[DFT (PBEsol)] MgMnCr4Se8 (magnesium manganese chromium selenide) [I-4m2, no. 119]: max. atomic spin moment ms = 4.120 μ_B
[MVS] Li2MgSi (lithium magnesium silicide) [F-43m, no. 216], neutral lithium vacancy defect (next to 4 Li and 4 Mg), 64-atom supercell: max. atomic spin moment ms = 0.025 μ_B
[DFT (PBEsol)] Pu2O2S [P-3m1]: max. atomic spin moment ms = 4.201 μ_B
[DFT (PBEsol)] delafossite copper gallium oxide [R-3m, no. 166], molybdenum-on-copper substitution, x_Mo = 14.3% (remark: doubtful: the result may have an error that comes from the set-up or the analysis): max. atomic spin moment ms = 2.217 μ_B
[DFT-LDA] MnSe (manganese selenide) [P4/nmm, no. 129]: max. atomic spin moment ms = 4.257 μ_B
[HISS] Fe5O8 (iron oxide) [C2/m, no. 12], (1 1 0) face, thickness t = 9.5 Å: max. atomic spin moment ms = 4.213 μ_B
[WC] Y4Rh intermetallic [I-42d, no. 122] (remark: doubtful: a missing or small moment may come from starting with too little spin, or none): max. atomic spin moment ms = 0.003 μ_B
[DFT-LDA] CdZn5O6 (cadmium zinc oxide) [C222, no. 21], nitrogen-on-oxygen substitution (next to 1 Cd and 3 Zn), 1 out of 12 (remark: doubtful: differences from other cells or methods may come from unequal k-meshes, smearings or other settings): max. atomic spin moment ms = 0.558 μ_B
[r2SCAN meta-GGA] Co2TeO3Cl2 [P2_1/m, no. 11]: max. atomic spin moment ms = 2.592 μ_B
[DFT (PBEsol)] FeAsO4 (ferric arsenate) [Pmn2_1, no. 31] (remark: not the ground state): max. atomic spin moment ms = 3.965 μ_B [experiment: FeAsO4 (P21/c): ordered moment 4.01 μB (for Fe, 4.2 K, time-of-flight neutron powder diffraction)]
[rev-vdW-DF2] Rb2NaMnH6 (rubidium sodium manganese hydride) [P-3m1, no. 164]: max. atomic spin moment ms = 2.041 μ_B
[HSE06 hybrid DFT] CrFe4Ir [F-43m] (remark: doubtful): max. atomic spin moment ms = 3.647 μ_B
[AK13] RuAgF6 (ruthenium silver fluoride) [P-31c, no. 163]: max. atomic spin moment ms = 2.169 μ_B
[r2SCAN meta-GGA] CaMnCl6 [C2]: max. atomic spin moment ms = 2.994 μ_B
[r2SCAN+rVV10] Ca5MnP4 [Cm], (010) surface, 8.1 Å film (remark: not the ground state): max. atomic spin moment ms = 4.054 μ_B
[r2SCAN+D3(BJ)] Rb2ReCl6 (rubidium rhenium chloride) [Fm-3m, no. 225] (remark: not the ground state): max. atomic spin moment ms = 2.055 μ_B